{"formula": "YScGa4N6", "sg": "Cm", "xc": "DFT (PBE)", "density [g/cm3]": 5.245, "mean nearest-neighbor separation [Å]": 2.004, "a-axis length [Å]": 5.861, "b [Å]": 10.18, "unit-cell edge length c [Å]": 5.272, "conventional unit cell angle β [°]": 90.14}
{"formula": "Ba2LaTaO6", "sg": "R-3", "case": "+3% biaxial strain in the (0001) plane", "xc": "DFT (PBE)", "calculated band gap E_g [eV]": 3.4}
{"formula": "L12 Ni3Fe", "xc": "DFT (PBEsol)", "elastic constant C12 [GPa]": 180.0, "elastic constant C44 [GPa]": 148.0, "max. atomic spin moment m_s [Bohr magnetons]": 2.816, "ν_VRH": 0.293, "polycrystalline P-wave velocity [km/s]": 6.410, "polycrystalline shear wave velocity [km/s]": 3.471, "experimental value": "C12 = 153.8 GPa (rectangular parallelepiped resonance), C44 = 124 GPa (298 K), ordered moment = 3 μB (for Fe, ordered alloy, approximate value, neutron scattering)"}
{"formula": "Hf2VNbN4", "sg": "P-6m2", "xc": "PET-MAD-S 1.6 (machine-learned potential)", "lowest Γ-point phonon frequency excluding acoustic modes (imaginary reported as negative) [cm^-1]": 91.09}
{"formula": "B3P2As", "sg": "I-4m2", "case": "uniaxial strain ∥ [100]: +0.5%", "xc": "GFN1-xTB (tight binding)", "electron band mass [m_e]": 0.43}
{"formula": "TiTa", "sg": "Cmmm", "case": "lattice parameters set to HfTa values", "xc": "DFT (PBEsol)", "mean nearest-neighbor separation [Å]": 2.912, "average distance from the Ti site to its 8 nearest neighbors [Å]": 2.921}
{"formula": "NiPtAsI", "sg": "P3m1", "case": "at 8 GPa", "xc": "DFT (r2SCAN)", "calculated band gap E_g [eV]": 0.0}
{"formula": "ordered In0.5Ga0.5AlO3", "sg": "R3", "case": "+2% strain along [0001], no Poisson relaxation", "xc": "PET-OMAD-S (machine-learned potential)", "E_strain [meV atom⁻¹]": 3.945, "σ (uniaxial, tension positive) [GPa]": 6.308}
{"formula": "CoAg", "sg": "P-6m2", "xc": "WC", "calculated band gap E_g [eV]": 0.0}
{"formula": "Ni2AlO4", "sg": "Fd-3m", "xc": "DFT (LDA)", "D(E) averaged from about 0.4 eV below to about 0.4 eV above E_F [states/eV per atom]": 0.571, "spin polarisation in the vicinity of the Fermi level [%]": 62.49, "max. atomic spin moment m_s [Bohr magnetons]": 1.134}
{"formula": "Sn", "sg": "Imma", "case": "under biaxial strain of -4.5% in the (001) plane", "xc": "DFT (r2SCAN)", "remark": "doubtful", "E_strain [meV atom⁻¹]": 44.90}
{"formula": "CuAu-ordered Ga0.5Al0.5N", "sg": "P-4m2", "case": "under biaxial strain of -1.5% in the (110) plane", "xc": "SevenNet-l3i5 (machine-learned potential)", "E_strain [meV atom⁻¹]": 3.850, "⟨σ_∥⟩ (tension positive) [GPa]": -3.755}